DFT results

Q: What does GGA-PBEsol give for TaWIr₃Co₃ (space group Amm2, No. 38) (at a pressure of 5 GPa)?
A: The volume is 12.9 A^3/atom.

Task: estimate the SevenNet-l3i5 (machine-learned potential) result for HfRuGe (space group Pnma, No. 62) ((100) plane strained biaxially by -0.5%).
Answer: volume 16.7 A^3/atom

Task: estimate the r2SCANh result for NaCl-type CdS (at a pressure of 5 GPa).
Answer: volume 19.2 A^3/atom
In experiments on CdS (F-43m) at ambient pressure, the volume is 24.81 Å³/atom (diffraction).

Q: What does r2SCAN meta-GGA give for Sc3CuPd (space group P2/m)?
A: The volume is 20.1 A^3/atom.

Task: estimate the TM result for HfPtO4 (space group I41md).
Answer: volume 11.8 A^3/atom

Task: estimate the MS-PBEl result for La₆YSe₈ (space group Fm3̄m, No. 225).
Answer: volume 29.8 A^3/atom

Q: What does HSE06 hybrid DFT give for Ta₂Co₃NiSi₄ (space group C222, No. 21) (remark: doubtful: the cell isn't fully relaxed)?
A: The volume is 12.6 A^3/atom.

Q: What does PET-OMat-S (machine-learned potential) give for W₃VCrN₅ (space group R3m, No. 160) (at a pressure of 4.5 GPa) (remark: not the ground state)?
A: The volume is 9.6 A^3/atom.